First-principles data

With r2SCAN meta-GGA, we obtain for B20 RuSi a theoretical largest gap near E_F of 0.293 eV and a theoretical energy gap between occupied and unoccupied states of 0.293 eV. In the lab, it shows a band gap of 0.31 eV (activated resistivity).

With MS-B86bl, we obtain for Ba4P2S (space group I41/amd) a theoretical largest gap near E_F of 1.572 eV and a theoretical energy gap between occupied and unoccupied states of 1.572 eV.

With HSE06 hybrid DFT, we obtain for an aluminum-on-lead substitution (AlPb) (next to 2 S and 4 Se) in Pb7S2Se2Te3 (space group #2) (on 1 of 14 sublattice sites) a theoretical largest gap near E_F of 0.990 eV and a theoretical energy gap between occupied and unoccupied states of 0.000 eV.

With HSE06 hybrid DFT, we obtain for a hydrogen-on-oxygen substitution (HO) in ilmenite CdSnO3 (on 1 of 24 sublattice sites) a theoretical largest gap near E_F of 2.891 eV and a theoretical energy gap between occupied and unoccupied states of 0.000 eV. When undoped CdSnO3 (ilmenite, R-3) is measured, the band gap is 3.07 eV.